Calculated properties

Q: What does vdW-DF3-opt1 give for Ta2AuAl in No. 139?
A: The calculated band-gap energy is 0.00 eV.

Q: What does HSE12 give for Ba2CdO3 in No. 139?
A: The calculated band-gap energy is 3.23 eV.

When Mg2GeO4 (spinel, Fd-3m) is measured, the optical gap is 5.1 eV (film, spectroscopic ellipsometry).
Q: What does hybrid DFT (HSE06) give for gamma-Mg2GeO4 (at 2.5 GPa)?
A: The calculated band-gap energy is 5.39 eV.

In experiments on PtTe2 (1T monolayer, P-3m1), the band gap is 0.51 eV (monolayer, film, scanning tunneling spectroscopy).
Task: estimate the HSE12s result for PtTe2 in No. 164 (+1% biaxial strain in the (0001) plane).
Answer: calculated band-gap energy 0.00 eV